Ag$_{2}$B$_{2}$Te$_{3}$Se (C2, No. 5); TASK; excess of the minimum direct energy gap over E$_{g}$ (DFT, TASK functional): 0.00 eV
Sb$_{8}$Te$_{9}$ (R-3m, No. 166); HSE06 with spin-orbit coupling; HSE06+SOC band gap: 0.00 eV; E$_{inv}$ (HSE06, negative for inverted bands): -0.05 eV
ScNiAl$_{2}$ (Cmcm, No. 63); PBEsol; V/N: 15.6 Å³/atom
MgMnTiS4 (Imma), (110) surface; r²SCAN; surface energy σ: 0.50 J m⁻²
TiCrAs$_{2}$ (Pmma, No. 51); Meep, on r2SCAN; 365 nm extinction ratio as a wire-grid polarizer: 28.9 dB; WGP transmission T (λ = 365 nm): 65 %
(010) BaZn$_{2}$(BO$_{3}$)$_{2}$ surface (P2$_{1}$2$_{1}$2$_{1}$, No. 19); r²SCAN; surface energy σ: 0.68 J m⁻²
Ni2GeSi (P21/m); r²SCAN; net spin moment: 0.00 μ_B/atom
ordered ScTe$_{0.5}$S$_{0.5}$ (R3m, No. 160); r²SCAN; B$_{0}$: 86 GPa
Zr$_{3}$RuO (Cmcm, No. 63); r²SCAN; B$_{0}$: 167 GPa
ZnTe (F-43m); r2SCAN with spin-orbit coupling; r2SCAN VBM valley splitting: 0.000 meV
cubic perovskite AgNbO$_{3}$; DD-r2SCANH with spin-orbit coupling; smallest vertical gap relative to the band gap E$_{g}$, both from DD-r2SCANH: 0.15 eV
wurtzite HgTe (P63mc); r2SCAN+rVV10; V/N: 34.8 Å³/atom [measured: HgTe (F-43m): volume = 34.01 Å³/atom (diffraction)]
ZnAl$_{2}$ (P-3m1, No. 164); rev-vdW-DF2; ρ: 4.14 g/cc; decomposition energy (negative if stable): 12 meV per atom; density of states at the Fermi energy: 0.35 per eV per atom
K4IrO4 (C2/m); r²SCAN; ρ: 4.02 g/cc; decomposition energy (negative if stable): -93 meV per atom; cohesive energy per atom: 3.83 eV atom⁻¹
HgGeSe (P2$_{1}$/m, No. 11); G₀W₀@HSE06 with spin-orbit coupling; signed inversion gap at the G0W0 level (negative when bands are inverted): 0.25 eV; classification margin from one-shot GW: 0.25 eV
Zr$_{10}$RhSb$_{5}$ (I422, No. 97); the bands' velocities (r2SCAN, with PBEsol's spin-orbit correction); plasma frequency (r2SCAN, with any SOC correction): 2.06 eV
Y2GeO5 (C2/c); HSE06; calculated band-gap energy: 5.89 eV
Sc$_{7}$Ru$_{2}$Te$_{2}$ (Imm2, No. 44), temperature: 300; Boltzmann equation in PBEsol (remark: without scattering by electrons; metallic, and in good metals electrons carry most of the heat; the lattice part leaves out scattering by electrons, so may be too high); average phonon thermal conductivity at 300 K from Boltzmann transport with the PBEsol functional: 2.07 W/(m K); phonon thermal conductivity κ$_{ph}$ in the direction where it is lowest, from the Boltzmann equation with the PBEsol functional at 300 K: 1.85 W/(m K); PBEsol-BTE phonon thermal conductivity anisotropy factor (maximum/minimum) at T = 300 K: 1.26
CaVO2 (R-3m); r2SCAN+U; V/N: 11.6 Å³/atom
TiV$_{2}$N (P4/nmm, No. 129); r2SCAN, for the best-conducting or the mean polarisation (remark: above a zero of ε1 at 1.94 eV that is too damped to count); lowest plasmon energy for the most conductive or the average polarisation: 12.24 eV
La$_{2}$InGe$_{2}$ (P4/mbm, No. 127); r2SCAN+rVV10; shear modulus G: 37 GPa; elastic modulus (E): 93 GPa
Ta2Si (I4/mcm); r²SCAN; net spin moment: 0.00 μ_B/atom
Cr$_{8}$Rh (I4/mmm, No. 139); Meep, on r2SCAN; image contrast of the mask's dense lines: 92.2 %; two-pitch best-focus delta of the mask: 14.9 nm
AlSb (F-43m, No. 216); Boltzmann equation in r2SCAN; proportion of κ$_{L}$ due to wave-like phonon tunnelling at 300 K (Boltzmann equation, r2SCAN): 0.41 %; r2SCAN Boltzmann-transport lattice thermal conductivity anisotropy (highest/lowest direction) at 300 K: 1.00; lowest principal lattice thermal conductivity at 300 K from the phonon Boltzmann equation with r2SCAN force constants: 61.35 W/(m K); mean relative spectral width of the phonon modes at 300 K from Boltzmann transport theory at the r²SCAN level: 0.17 %; average lattice thermal conductivity at 300 K (r2SCAN): 61.35 W/(m K) [measured: thermal conductivity = 0.57 W/(cm K) (cubic, 300 K)]
B3 MgSe; HSE06; calculated band-gap energy: 3.64 eV [measured: band gap = 4.0 eV (zincblende)]
La$_{2}$AlTe (Cmcm, No. 63); r²SCAN; B$_{0}$: 53 GPa
Ca$_{2}$Sn (Pnma, No. 62); r²SCAN; lattice thermal conductivity κ$_{a}$ at 300 K from r2SCAN BTE calculations: 1.29 W/(m K); lattice thermal conductivity along the b axis at 300 K (BTE, r2SCAN): 1.64 W/(m K); lattice thermal conductivity along the c axis at 300 K (BTE, r2SCAN): 1.42 W/(m K); κ-weighted median phonon MFP (r2SCAN, BTE, 300 K): 12.8 nm; Tr(κ$_{L}$)/3 of the isotopically pure material at 300 K (BTE, r2SCAN functional): 1.47 W/(m K); four-phonon scattering rate of heat-carrying phonons normalized to their total rate at 300 K (Boltzmann equation, r2SCAN functional): 6.8 %
(150) CaPdIn$_{4}$ surface (Cmcm, No. 63); r²SCAN; workfunction: 3.90 eV
HfBi (Cmcm, No. 63); r²SCAN; ΔH$_{f}$: -0.25 eV atom⁻¹
Al$_{2}$MoO$_{6}$ (P4$_{2}$/mnm, No. 136); r²SCAN; lattice thermal conductivity κ$_{a}$ at 300 K from r2SCAN BTE calculations: 12.04 W/(m K); lattice thermal conductivity along the b axis at 300 K (BTE, r2SCAN): 12.04 W/(m K); lattice thermal conductivity along the c axis at 300 K (BTE, r2SCAN): 9.76 W/(m K); κ-weighted median phonon MFP (r2SCAN, BTE, 300 K): 30.6 nm; Tr(κ$_{L}$)/3 of the isotopically pure material at 300 K (BTE, r2SCAN functional): 11.46 W/(m K); four-phonon scattering rate of heat-carrying phonons normalized to their total rate at 300 K (Boltzmann equation, r2SCAN functional): 4.7 %
Hf2ZrIrN (Cmcm), (130) surface; r²SCAN; surface energy σ: 1.92 J m⁻²
(201) Sc$_{5}$Tc surface (C2/m, No. 12); r²SCAN; surface energy σ: 1.20 J m⁻²